We ran RPBE on NaMnF3 in Pnma and found that its elastic modulus C33 is 80.3 GPa, its elastic modulus C44 is 20.9 GPa and its elastic modulus C66 is 23.0 GPa. We ran vdW-DF-cx on filled skutterudite CeFe4P12 in Im-3 and found that its elastic modulus C33 is 375 GPa, its elastic modulus C44 is 132 GPa and its elastic modulus C66 is 132 GPa. We ran r2SCAN+D3 on rock-salt lithium bromide and found that its elastic modulus C33 is 54.7 GPa, its elastic modulus C44 is 22.6 GPa and its elastic modulus C66 is 22.6 GPa. As measured, it has a C44 of 19.1 GPa (single crystal, 298 K). When titanite-type CaSi2O5 in C2/c is calculated with DFT (PBE), the elastic modulus C33 is 339 GPa, the elastic modulus C44 is 33.5 GPa and the elastic modulus C66 is 89.1 GPa. When monoclinic indium orthotantalate is calculated with MS2, the elastic modulus C33 is 302 GPa, the elastic modulus C44 is 76.1 GPa and the elastic modulus C66 is 72.8 GPa. When gamma-trigermanium tetranitride in Fd-3m is calculated with DFT (PBE), the elastic modulus C33 is 347 GPa, the elastic modulus C44 is 213 GPa and the elastic modulus C66 is 213 GPa. We ran B3LYP on NbIr in P4/mmm and found that its elastic modulus C33 is 461 GPa, its elastic modulus C44 is 111 GPa and its elastic modulus C66 is 43.6 GPa. We ran PBE+D3 on antifluorite diberyllium boride and found that its elastic modulus C33 is 277 GPa, its elastic modulus C44 is 143 GPa and its elastic modulus C66 is 143 GPa. We ran RPBE on gamma-cuprous iodide in F-43m and found that its elastic modulus C33 is 42.0 GPa, its elastic modulus C44 is 19.9 GPa and its elastic modulus C66 is 19.9 GPa. Measurements on CuI (F-43m) find a C44 of 18.2 GPa (sphalerite). When hcp Hf in P63/mmc is calculated with rVV10, the elastic modulus C33 is 202 GPa, the elastic modulus C44 is 53.5 GPa and the elastic modulus C66 is 55.8 GPa. When it is measured, the C33 is 196.9 GPa (single crystal, 298 K), the C44 is 55.7 GPa (single crystal, 300 K) and the C66 is 57.2 GPa (hcp, single crystal, 73 K, contains 4.1 mass% Zr). When α-AgGaO2 in R-3m is calculated with r2SCAN meta-GGA, the elastic modulus C33 is 449 GPa, the elastic modulus C44 is 13.9 GPa and the elastic modulus C66 is 82.2 GPa. When PrAlO3 in R-3c is calculated with MS2, the elastic modulus C33 is 426 GPa, the elastic modulus C44 is 128 GPa and the elastic modulus C66 is 126 GPa. When Lu (lutecium) in P63/mmc is calculated with optB86b-vdW, the elastic modulus C33 is 102 GPa, the elastic modulus C44 is 33.0 GPa and the elastic modulus C66 is 34.1 GPa. In experiments on Lu (P63/mmc), the C33 is 80.86 GPa (hcp, single crystal, 300 K, adiabatic), the C44 is 26.79 GPa (single crystal, ultrasonic) and the C66 is 28.5 GPa (hcp, single crystal, 147.4 K). We ran optB88-vdW on ZnO (zinc monoxide) and found that its elastic modulus C33 is 210 GPa, its elastic modulus C44 is 36.2 GPa and its elastic modulus C66 is 39.7 GPa. Experiment gives it a C33 of 210.9 GPa (single crystal), a C44 of 44.1 GPa (zincite, single crystal, 298 K) and a C66 of 45 GPa (hexagonal 6 mm, single crystal, 298 K). When diopside (calcium magnesium disilicate) in C2/c is calculated with revTPSS, the elastic modulus C33 is 260 GPa, the elastic modulus C44 is 76.9 GPa and the elastic modulus C66 is 72.6 GPa. When zinc-blende mercury(II) selenide is calculated with r2SCAN+D3, the elastic modulus C33 is 61.4 GPa, the elastic modulus C44 is 20.6 GPa and the elastic modulus C66 is 20.6 GPa. Measurements on it find a C44 of 22.7 GPa (zinc blende, 292 K, ultrasound). When Bi2Ge3O9 in P63/m is calculated with HSE06+D3, the elastic modulus C33 is 81.1 GPa, the elastic modulus C44 is 31.5 GPa and the elastic modulus C66 is 48.8 GPa. When ZnWO4 in P2/c is calculated with DFT (PBEsol), the elastic modulus C33 is 289 GPa, the elastic modulus C44 is 66.7 GPa and the elastic modulus C66 is 27.7 GPa. We ran DFT (PBE) on chalcopyrite zinc tin diphosphide in I-42d and found that its elastic modulus C33 is 102 GPa, its elastic modulus C44 is 50.8 GPa and its elastic modulus C66 is 50.5 GPa. We ran AM05 on chalcopyrite AGS and found that its elastic modulus C33 is 83.3 GPa, its elastic modulus C44 is 29.3 GPa and its elastic modulus C66 is 36.4 GPa. When it is measured, the C33 is 75.1 GPa (chalcopyrite), the C44 is 24.1 GPa (tetragonal, single crystal, 298 K) and the C66 is 30.8 GPa (tetragonal, single crystal, 298 K). When Na2Mg(CO3)2 in R-3 is calculated with vdW-DF2, the elastic modulus C33 is 101 GPa, the elastic modulus C44 is 21.7 GPa and the elastic modulus C66 is 62.9 GPa. We ran r2SCAN meta-GGA on Fe2SiO4 (iron(II) orthosilicate) in Pnma and found that its elastic modulus C33 is 266 GPa, its elastic modulus C44 is 44.5 GPa and its elastic modulus C66 is 26.9 GPa. When C54 titanium disilicide is calculated with revPBE, the elastic modulus C33 is 386 GPa, the elastic modulus C44 is 69.9 GPa and the elastic modulus C66 is 110 GPa. We ran r2SCANh on NaCl (common salt) and found that its elastic modulus C33 is 58.9 GPa, its elastic modulus C44 is 13.7 GPa and its elastic modulus C66 is 13.7 GPa. Experiment gives NaCl (Fm-3m) a C44 of 13.3 GPa (single crystal, 295 K) and a C66 of 12.8 GPa (single crystal). We ran BLYP on BaFeSi4O10 in P4/ncc and found that its elastic modulus C33 is 88.6 GPa, its elastic modulus C44 is 15.8 GPa and its elastic modulus C66 is 38.3 GPa. When AlB2-type hafnium diboride in P6/mmm is calculated with HSEsol, the elastic modulus C33 is 498 GPa, the elastic modulus C44 is 292 GPa and the elastic modulus C66 is 297 GPa. We ran HSE06+D3 on cubic perovskite europium titanium oxide and found that its elastic modulus C33 is 393 GPa, its elastic modulus C44 is 125 GPa and its elastic modulus C66 is 125 GPa. As measured, it has a C44 of 116.3 GPa (cubic perovskite, single crystal, 288 K, resonant ultrasound spectroscopy). We ran SCAN on TiN (titanium(III) nitride) and found that its elastic modulus C33 is 634 GPa, its elastic modulus C44 is 178 GPa and its elastic modulus C66 is 178 GPa. Experiment gives TiN (Fm-3m) a C44 of 163 GPa (cubic). When CsTi3Bi5 in P6/mmm is calculated with revPBE+D3, the elastic modulus C33 is 34.5 GPa, the elastic modulus C44 is 15.9 GPa and the elastic modulus C66 is 28.1 GPa. We ran r2SCAN+D4 on B1 silver monochloride and found that its elastic modulus C33 is 76.4 GPa, its elastic modulus C44 is 5.1 GPa and its elastic modulus C66 is 5.1 GPa. Measurements on it find a C44 of 6.892 GPa (single crystal, 20 K, ultrasonic). When FeCr2O4 in Fd-3m is calculated with r2SCANh, the elastic modulus C33 is 261 GPa, the elastic modulus C44 is 87.6 GPa and the elastic modulus C66 is 87.6 GPa. As measured, FeCr2O4 (Fd-3m) has a C44 of 116.7 GPa (chromite, single crystal, 298 K). When cubic CsPbCl3 in Pm-3m is calculated with revPBE+D3, the elastic modulus C33 is 51.8 GPa, the elastic modulus C44 is 5.5 GPa and the elastic modulus C66 is 5.5 GPa. As measured, CsPbCl3 (Pm-3m) has a C44 of 5.04 GPa (by ultrasound).